First-principles data

crystal; symmetry; case; theory; theoretical E_g^dir [eV]; observed
orthorhombic TaSbO5; #63; under an applied pressure of 4.5 GPa; HSE06@PBE; 3.577; -
cubic NaLaSn2O6; #225; under an applied pressure of 7.5 GPa; r2SCAN0; 5.354; -
tetragonal Sc3InAl2N6; #99; (001) plane strained biaxially by +1.6%, remaining dimensions unchanged; AM05; 0.395; -
1T-tin(IV) selenide; #164; biaxial ε_∥ = +1.2%, (0001) plane; PBE0; 1.779; unstrained SnSe2 (CdI2 type, P-3m1): smallest direct gap = 1.97 eV (single crystal, 77 K, allowed direct transitions, optical absorption edge)
matlockite (PbFCl); P4/nmm; -4.5% uniaxial strain along [001], other dimensions held; DFT-PBE; 3.520; unstrained PbFCl (P4/nmm): band gap = 5.2 eV (single crystal, reflection spectroscopy)
ZrPtS2Se2; -; sheet, +3% uniaxial strain in its plane, at right angles to a shortest lattice vector; HSE06@PBE; 1.533; -
hexagonal Mg2Pd3O8; #186; +2.25% shear, axes [1-100] and [0001]; DFT-PBEsol; 0.809; -
tetragonal lead hafnium oxide (PbHfO3); #99; uniaxially strained by +1.6% along [001], zero transverse strain; rSCAN; 3.181; unstrained PbHfO3 (perovskite, Pbam): band gap = 3.4 eV (optical measurement)
trigonal Ga5AlSb6; #157; -; HSE06@PBE; 0.708; -
BaSrOSe; P4/mmm; on the lattice of BaSrOS; DFT (LDA); 1.473; -
cubic barium titanium oxide; -; -; PBEsol0; 3.889; band gap = 3.41 eV (thermal gap from high-temperature equilibrium conductivity (above 600 C), conductivity minimum vs PO2)
monoclinic H2CdSiO4; #6; -; r2SCAN+D3(BJ); 3.246; -